Computed values

With rVV10, we obtain for GeBi2Te4 [R-3m] a volume per atom of 33.9 Å³/atom. Measurements on it find a volume of 29.61 Å³/atom (diffraction).
Calculations on MoWSe6 (molybdenum tungsten selenide) [P4cc, #103] with PBE+D3(BJ) yield a volume per atom of 27.6 Å³/atom.